Benchmark for BaNiS2 (P4/nmm)

Lattice constant c
- calculated, DFT (PBE): 8.961 Å
- calculated, DFT (PBEsol): 8.761 Å
- lab: 8.897 Å (tetragonal layered, edge-sharing NiS5 pyramids, single crystal, single-crystal x-ray diffraction)
- lab: 8.893 Å (tetragonal, single crystal)
- lab: 8.912 Å (300 K, synchrotron powder XRD)

Volume
- calculated, DFT (PBEsol): 20.62 Å³/atom
- calculated, PET-OMat-S (machine-learned potential): 21.99 Å³/atom
- calculated, r2SCAN meta-GGA: 22.39 Å³/atom
- calculated, SevenNet-l3i5 (machine-learned potential): 21.93 Å³/atom
- calculated, PET-MAD-S 1.6 (machine-learned potential): 21.61 Å³/atom
- calculated, WC: 20.84 Å³/atom
- calculated, DFT-LDA: 20.21 Å³/atom
- calculated, DFT (PBE): 21.82 Å³/atom
- calculated, r2SCAN+rVV10: 21.89 Å³/atom
- calculated, vdW-DF2: 23.77 Å³/atom
- calculated, PET-OMAD-S (machine-learned potential): 20.71 Å³/atom
- calculated, optB86b-vdW: 21.22 Å³/atom
- lab: 21.82 Å³/atom (diffraction)